{"compound": "AuBe5-type ZrCu5", "method": "PBE", "calculated VBM–CBM gap [eV]": 0.00}
{"compound": "tetragonal Ba2ZrPbO6", "space_group": "P4/mmm", "method": "HSE06", "calculated VBM–CBM gap [eV]": 2.97}
{"compound": "alpha-silicon nitride", "space_group": "P31c", "system": "+0.5% biaxial strain parallel to (0001)", "measured": "unstrained Si3N4 (P31c): optical gap 5.6 eV (powder, diffuse reflectance edge)", "method": "LAK", "calculated VBM–CBM gap [eV]": 5.65}
{"compound": "orthorhombic PbGeSe4", "space_group": "Cmmm", "method": "PBE", "calculated VBM–CBM gap [eV]": 0.00}
{"compound": "Ga7As3Sb4", "space_group": "Cm", "method": "r²SCAN", "calculated VBM–CBM gap [eV]": 0.25}
{"compound": "orthorhombic ZrO2 (zirconium oxide)", "space_group": "Pca21", "measured": "ZrO2 (phase not stated): band gap 5.8 eV", "method": "GW (G0W0 from PBE)", "calculated VBM–CBM gap [eV]": 5.37}
{"compound": "Al3PAs2", "space_group": "P3m1", "method": "PBEsol", "calculated VBM–CBM gap [eV]": 1.30}
{"compound": "orthorhombic CaSrSn2O6", "space_group": "Pmm2", "method": "PBE0+D3(BJ)", "calculated VBM–CBM gap [eV]": 3.41}
{"compound": "monoclinic WV3Si2Ge2", "space_group": "Pm", "system": "+3% shear deformation between [010] and [100]", "method": "rev-vdW-DF2", "calculated VBM–CBM gap [eV]": 0.00}
{"compound": "Sn5S7Se3", "space_group": "P3m1", "system": "P3m1 order with 20% unlike pairs", "measured": "Sn5S7Se3 (alloy, P-3m1): band gap 1.8 eV (indirect absorption edge at 5-300 K)", "method": "PBE+D3(BJ)", "calculated VBM–CBM gap [eV]": 0.78}
{"compound": "wurtzite boron arsenide", "space_group": "P63mc", "measured": "BAs (zincblende, F-43m): band gap 1.83 eV (single crystal, UV-Vis transmission)", "method": "GW (G0W0 from LDA)", "calculated VBM–CBM gap [eV]": 1.76}
{"compound": "AlBNP", "space_group": "P-6m2", "system": "+3% uniaxial strain along [11-20]", "method": "r²SCAN+D3(BJ)", "calculated VBM–CBM gap [eV]": 0.31}
{"compound": "Na4TeO5", "space_group": "P-1", "system": "at 4 GPa", "method": "HSE06@PBE", "calculated VBM–CBM gap [eV]": 3.85}
{"compound": "orthorhombic magnesium germanium nitride", "space_group": "Pna21", "system": "+1% biaxial strain parallel to (100)", "measured": "MgGeN2 (Pna21): band gap 4.28 eV (film, optical transmittance)", "method": "HSE06@PBE", "calculated VBM–CBM gap [eV]": 4.23}
{"compound": "tetragonal Sr2ZrTiO6", "space_group": "P4/mmm", "method": "optB88-vdW", "calculated VBM–CBM gap [eV]": 1.85}
{"compound": "monoclinic GaAl2As2P", "space_group": "Cm", "method": "LDA", "calculated VBM–CBM gap [eV]": 1.40}
{"compound": "monoclinic Ga3Al2P4As", "space_group": "Cm", "system": "+1% strain applied along the [001] axis", "method": "PBEsol", "calculated VBM–CBM gap [eV]": 1.31}
{"compound": "tetragonal SnGeO4", "space_group": "I41md", "system": "-1.5% biaxial strain parallel to (001)", "method": "r²SCAN", "calculated VBM–CBM gap [eV]": 1.85}
{"compound": "Ga2AlP3", "space_group": "C222", "system": "+3% biaxial strain in the (010) plane", "method": "r²SCAN", "calculated VBM–CBM gap [eV]": 1.54}
{"compound": "rhombohedral Al2O3 (aluminium oxide)", "space_group": "R-3", "system": "+1.6% biaxial strain parallel to (0001)", "measured": "unstrained Al2O3 (phase not stated): band gap 8.9 eV", "method": "PBE", "calculated VBM–CBM gap [eV]": 5.35}
{"compound": "cubic SiCu3", "space_group": "Pm-3m", "system": "lattice fixed to that of PtCu3", "method": "PBE", "calculated VBM–CBM gap [eV]": 0.00}
{"compound": "SnGeSTe", "space_group": "R3m", "system": "+1.12% shear strain between [1-100] and [0001]", "method": "HSE06@PBE", "calculated VBM–CBM gap [eV]": 0.53}
{"compound": "monoclinic W2NbCN2", "space_group": "Pm", "method": "LDA", "calculated VBM–CBM gap [eV]": 0.00}
{"compound": "monoclinic Na2CaSnO4", "space_group": "C2/m", "system": "+1.6% biaxial strain in (010), no Poisson relaxation", "method": "LDA", "calculated VBM–CBM gap [eV]": 1.88}
{"compound": "rock-salt lanthanum monoselenide", "system": "at 6 gigapascals", "measured": "LaSe (NaCl type, Fm-3m) at ambient pressure: band gap 0 eV (a metal, no gap)", "method": "PBE", "calculated VBM–CBM gap [eV]": 0.00}
{"compound": "InGaS2", "system": "sheet, -1.5% uniaxial strain in its plane, at right angles to a shortest lattice vector", "method": "PBE0@PBE", "calculated VBM–CBM gap [eV]": 3.68}
{"compound": "SnSi2Ge3", "space_group": "Cc", "method": "HSE06@PBE", "calculated VBM–CBM gap [eV]": 0.94}
{"compound": "hexagonal NbReS2Se2", "space_group": "P-6m2", "system": "-3% biaxial strain parallel to (0001)", "method": "r²SCAN+rVV10", "calculated VBM–CBM gap [eV]": 0.00}
{"compound": "orthorhombic ZnGePAs", "space_group": "I212121", "system": "+2% strain applied along the [010] axis", "method": "GLLB-SC", "calculated VBM–CBM gap [eV]": 0.95}
{"compound": "trigonal Ga5AlP4As2", "space_group": "P3m1", "system": "+0.8% strain applied along the [11-20] axis", "method": "HSE06@PBE", "calculated VBM–CBM gap [eV]": 1.05}
{"compound": "NiAs-type titanium(II) sulfide", "system": "+1% strain applied along the [0001] axis", "method": "PBEsol", "calculated VBM–CBM gap [eV]": 0.00}
{"compound": "CuPt-ordered GaAlAs2", "method": "HSE06@PBE", "calculated VBM–CBM gap [eV]": 1.36}